Calculated properties

monoclinic CaZnAs (010) (space group C2/m) (4.2-Å-thick slab) was studied in HSE06, where its theoretical VBM–CBM gap equals 0.74 eV. monoclinic La4PdPSeS (space group P2/m) was studied in r2SCAN, where its aggregate shear-wave velocity V_S equals 2.282 km/s and its Θ_D (elastic) equals 251.4 K. Within r2SCAN, Pb4STe3 (space group C2/m) is found to have a volume of 32.6 A^3/atom. Within PBEsol, the (110) surface of Y4RuPt3 (space group P4/mmm) (4.8 Å film) is found to have a surface energy of 1.20 J m-2. Zn-site Se in ilmenite-type zinc metatitanate (site fraction 1/8) was studied in WC (remark: doubtful: it includes the strain energy of another functional's geometry), where its ΔE_sub equals 4.39 eV. SrCa2V2O8 (space group C2/m) was studied in vdW-DF3-opt2, where its electron band mass equals 1.92 m_0. Within r2SCAN, a neutral vacancy on the Cd sublattice in tetragonal ordered Cd0.25Hg0.25Zn0.5S (space group P-42m) (simulation box of 32 atoms) (remark: doubtful: the moment doesn't fit the electron count, so bands are partly filled on this k-mesh) is found to have a theoretical largest energy gap near the Fermi level of 1.357 eV and a theoretical E_gap (HOMO-LUMO) of 0.000 eV. orthorhombic LaCo2AsN (space group Cmcm) was studied in PBEsol, where its theoretical VBM–CBM gap equals 0.00 eV. Measurements on it find a band gap of 0 eV (metallic, no gap). orthorhombic Cu2GeSSe2 (space group Cmc21) was studied in r2SCAN+rVV10 (remark: doubtful), where its m_h* (harmonic average over directions) equals 0.988 m_0. Within SCAN+rVV10, trigonal Ba2SeH2 (10-11) (space group P-3m1) (6.9-Å-thick slab) is found to have a valence band maximum below the vacuum level of 3.78 eV. Ca3Hf2TaN6 (space group C2/m) was studied in PET-OMat-S (machine-learned potential), where its formation enthalpy equals -1.54 eV per atom. Within PBEsol, tetragonal Fe3Co3Ni (space group I4mm) is found to have a N(E) within ~0.2 eV of E_F of 0.977 states/eV per atom, a spin polarisation of the electronic states near the Fermi level of -44.57 %, a shear modulus (VRH average) of 77.67 GPa, an aggregate Young's modulus Y (VRH) of 207.3 GPa, an elastic stiffness constant C11 of 374.0 GPa and an elastic stiffness constant C12 of 82.06 GPa. Within PBEsol+D4, a sheet of AuInTe2 (space group Pccm) (2 layers) is found to have a valence band maximum below the vacuum level of 5.11 eV. Ge2SSe (space group P3m1) was studied in HSE06, where its theoretical largest energy gap near the Fermi level equals 0.442 eV and its theoretical E_gap (HOMO-LUMO) equals 0.442 eV. In the lab, Ge2SSe (alloy, Pnma) shows a band gap of 1.38 eV (polarised absorption and photoreflectance). monoclinic K2AgAuS2 (space group C2/m) was studied in PBEsol, where its m_h* (harmonic average over directions) equals 0.887 m_0, its shear modulus (VRH average) equals 9.52 GPa, its aggregate Young's modulus Y (VRH) equals 24.24 GPa, its ν_H equals 0.274 and its longitudinal sound velocity v_l (polycrystalline) equals 2.545 km/s. Pb substituting for Al in BaZn3Al4 (space group P4/mmm) (1 in 16) was studied in r2SCAN, where its ΔE_sub equals 0.36 eV.